DFT results

r2SCAN+D4 gives KCl an isotropic shear modulus of 10.7 GPa, an isotropic Young's modulus of 27.2 GPa, an isotropic Poisson's ratio of 0.272, an elastic constant C11 of 48.4 GPa, an elastic constant C12 of 5.7 GPa and an elastic constant C13 of 5.7 GPa. Experimentally, it has a shear modulus of 9.4 GPa (sylvite, 298 K, isotropic average), a Young's modulus of 25 GPa (cubic, 293 K, polycrystal average from single-crystal data), a Poisson's ratio of 0.279 (295 K, Voigt-Reuss-Hill average of measured elastic constants), a C11 of 40.9 GPa (single crystal, 298 K) and a C12 of 7 GPa (single crystal, ultrasonic).